compound & space group & case & method & remark & result & measured \\
\hline
Fr2MnI2Cl4 & I4/mmm & - & PBEsol & - & volume 32.3 Å³ per atom & - \\
NbWV2Si4 & Pmm2 & - & PBEsol & - & lowest optical phonon at the zone centre (negative if imaginary) 73.89 cm⁻¹ & - \\
orthorhombic NiSi & Pnma & +2% uniaxial deformation along [100] & HSE06 & - & calculated band gap 0.00 eV & unstrained NiSi (Pnma): band gap = 0 eV (metallic, no gap) \\
RuRhPtAl3 & Amm2 & +3% biaxial strain in the (001) plane, other dimensions held & r2SCAN & - & mean distance to the nearest neighbour 2.612 Å; shortest distance from Rh to its first shell of neighbours 2.606 Å; longest distance from Rh to its first shell of neighbours 3.177 Å & - \\
LaPdGa2Si & Imm2 & - & r²SCAN+SOC & - & formation energy -0.78 eV per atom & - \\
ordered In0.2Ga0.4Al0.4Sb & Cm & - & r2SCAN & - & lowest optical phonon at the zone centre (negative if imaginary) 43.66 cm⁻¹ & - \\
HfSSe & P3m1 & under 1 GPa pressure & r²SCANh & - & calculated band gap 1.13 eV & - \\
PtNiCu2 & I-4m2 & - & PBEsol & - & bulk modulus 213 GPa & - \\
C40 VSi2 & - & under biaxial strain of +2% in the (11-20) plane & HISS & - & density of states within about 0.2 eV of the Fermi level 0.341 states/eV per atom; energy relative to the unstrained cell 15.82 meV/atom; mean in-plane stress, positive in tension 9.990 GPa & - \\
ordered MgScMo0.5W0.5O4 & C2/m & - & LC-ωPBE & not the ground state & net magnetic moment 0.00 μB per atom & - \\
B20 PtAl & P2_13 & - & PBEsol & - & calculated band gap 0.00 eV & band gap = 0 eV (cubic chiral B20 (FeSi type), metallic, no gap) \\
brownmillerite Ba2In2O5 & - & under biaxial strain of +2% in the (001) plane & PBEsol & - & lowest optical phonon at the zone centre (negative if imaginary) 77.81 cm⁻¹ & - \\
V2PdCuS4 & P-3m1 & - & TM & doubtful: it includes the strain energy of another functional's geometry & formation energy -0.73 eV per atom & - \\
LaTi2Ni & P4/mmm & - & HSE06 & - & density of states within about 0.2 eV of the Fermi level 0.974 states/eV per atom & - \\
Pb4SnTe5 & R-3m & -1% biaxial strain in the (0001) plane & GFN1-xTB (tight binding) & - & energy relative to the unstrained cell 1.462 meV/atom; mean in-plane stress, positive in tension -0.731 GPa & - \\
Cd2In3AlO8 & R-3m & - & r²SCAN+rVV10 & - & formation energy -1.97 eV per atom & - \\
Ta5Co & Cmmm & - & r²SCAN+rVV10 & - & density of states within about 0.2 eV of the Fermi level 0.654 states/eV per atom; spin polarisation near the Fermi level -5.25 %; largest spin moment on one atom 1.409 μB & - \\
wurtzite CdSe & P63mc & +1.5% uniaxial strain along [11-20] & PET-MAD-S 1.6 (machine-learned potential) & - & volume 29.0 Å³ per atom & unstrained CdSe (P63mc): volume = 28.05 Å³/atom (diffraction) \\
MgCN2 & R-3m & - & LDA & - & volume 10.6 Å³ per atom & - \\
Ag2CdGeSe3Te & Cm & under biaxial strain of -0.8% in the (010) plane & PET-OMat-S (machine-learned potential) & - & volume 28.5 Å³ per atom & - \\
KNa3TiS4 & P-43m & - & mTASK & - & mean electron effective mass 3.66 electron masses & - \\
ordered K0.5Na1.5O & P-4m2 & - & PET-OMat-S (machine-learned potential) & without LO-TO splitting & highest zone-center phonon frequency 319 cm⁻¹ & - \\
CaCu2P2 & P-3m1 & - & PET-OMAD-S (machine-learned potential) & - & shear modulus (Hill average) 34.65 GPa; Young's modulus (Hill average) 91.00 GPa; elastic constant C11 135.8 GPa; elastic constant C12 56.09 GPa; elastic constant C13 56.80 GPa; elastic constant C33 120.6 GPa & - \\
SrNiTeO6 & P312 & +3.6% biaxial strain in the (0001) plane, other dimensions held & HSE06 & - & calculated band gap 2.89 eV & - \\